DFT-PBEsol predicts that Ag5Pd4 (C2/m, monoclinic) has a volume of 15.6 Å³/atom.
SOGGA predicts that MnPtTe (R3m) (-1% uniaxial strain along [1-100]) has a density of states within about 0.4 eV of the Fermi level of 0.304 states/eV per atom and a largest spin moment on one atom of 4.091 μB.
HSE06@PBE predicts that Hf2LaKO6 (Amm2, orthorhombic) (pressurized to 5 GPa) has a calculated smallest direct gap of 5.566 eV.
PET-OMat-S+D3(BJ) (machine-learned potential) gives In2AuAgTe4 (I-4, tetragonal) a formation energy of -0.17 eV/atom.
PET-OMat-S (machine-learned potential) predicts that MoTa2Ti (Immm, orthorhombic) has a volume of 17.3 Å³/atom.
HSE06+D3(BJ) gives YBrClI (P-1) a calculated smallest direct gap of 3.590 eV.
DFT-PBEsol predicts that CaAl2As2 (R-3m) has an elastic constant C44 of 37.55 GPa, a Poisson's ratio (Hill average) of 0.236, a longitudinal speed of sound in a polycrystal of 5.704 km/s, a transverse speed of sound in a polycrystal of 3.354 km/s and an elastic Debye temperature of 389.5 K.
r2SCAN+rVV10 predicts that FeNi (P42/mmc, tetragonal) (starting from the P42/mmc structure) has a density of states within about 0.2 eV of the Fermi level of 0.558 states/eV per atom, a spin polarisation near the Fermi level of -47.53 % and a largest spin moment on one atom of 3.018 μB. As measured, FeNi (alloy, Fm-3m) has an ordered moment of 2.6 μB (for Fe, neutron diffuse scattering).
DFT-r2SCAN gives Ni2AgCu5 (C2/m) (-1% biaxial strain in the (010) plane) a calculated band gap of 0.00 eV.
SevenNet-0 (machine-learned potential) gives Co3VSe6 (R-3, rhombohedral) a bulk modulus of 65 GPa.
DD-PBE0 gives NbBi2KO6 (R3, rhombohedral) an onset of strong absorption (10 per μm) of 4.481 eV, a reflectance at 589 nm of 15.25 %, a refractive index at 589 nm of 2.281, an extinction coefficient at 589 nm of 0.000, a refractive index at 193 nm of 2.501 and an extinction coefficient at 193 nm of 1.455.
PET-OMat-S (machine-learned potential) predicts that Zr3CN2 (P63/mmc, hexagonal) (remark: without LO-TO splitting) has a highest zone-center phonon frequency of 664 cm-1.
DFT-PBEsol predicts that Ni3Co2Ru2 (Cmmm, orthorhombic) has a volume of 11.4 Å³/atom.
DD-RSH-CAM predicts that BiCsS2 (R3m, rhombohedral) has a calculated band gap of 2.05 eV. Measurements on BiCsS2 (γ) find a band gap of 1.1 eV.
GW (G0W0@r2SCAN) gives VPO5 (P42/mbc, tetragonal) (+1% [001] uniaxial strain) a calculated smallest direct gap of 3.950 eV.
DFT-PBEsol predicts that AuNi3N (Pm-3m, cubic) has a volume of 10.8 Å³/atom.
v2-sregTM predicts that CoRu7W2 (P3m1, trigonal) has a net magnetic moment of 0.07 μB/atom.
DFT-r2SCAN predicts that TiAu2Sr2Se5 (C2/m, monoclinic) has a density of 6.992 g/cm³, a mean distance to the nearest neighbour of 2.701 Å, a lattice constant a of 12.31 Å, a lattice constant b of 3.995 Å, a lattice constant c of 10.89 Å and a β of the conventional cell of 116.1 °.
DFT-PBEsol predicts that ZnMg3CsPAs2 (Pmm2, orthorhombic) has a bulk modulus of 32 GPa.
DFT-PBEsol gives CrAgF5 (Immm, orthorhombic) (antiferromagnetic order between adjacent (110) planes) (remark: doubtful: the average over energy may be far from the value at the Fermi level itself, and can even change the other way) a density of states within about 0.4 eV of the Fermi level of 0.631 states/eV per atom.
r2SCAN+rVV10 predicts that PbO (F-43m, cubic) has a density of 8.529 g/cm³, a mean distance to the nearest neighbour of 2.417 Å, a lattice constant a of 5.581 Å and a shortest distance from Pb to another atom of 2.417 Å. Experiment gives PbO (phase not stated) a density of 9.21 g/cm³.
WC predicts that Ba2TiSnO6 (P4/mmm) (+3.6% shear strain between [001] and [110]) has a calculated smallest direct gap of 2.834 eV.
SevenNet-0+D3(BJ) (machine-learned potential) gives Al2GaS3 (C2/m, monoclinic) a formation energy of -0.82 eV/atom.
DFT-PBEsol gives TiY4Sb5 (I4/m, tetragonal) a formation energy of -0.98 eV/atom.